Calculated properties

compound  space group  system  theory  remark  result  lab value
triclinic C9H7P3  P-1  -  LDA  doubtful: it includes the strain energy of another functional's geometry  enthalpy of formation 0.29 eV per atom  -
33R-SiC  -  biaxially strained by +1.2% in the (10-10) plane  PET-OMAD-S (machine-learned potential)  -  V/N 10.6 Å³/atom  unstrained SiC (P3m1): volume 10.34 Å³/atom (diffraction)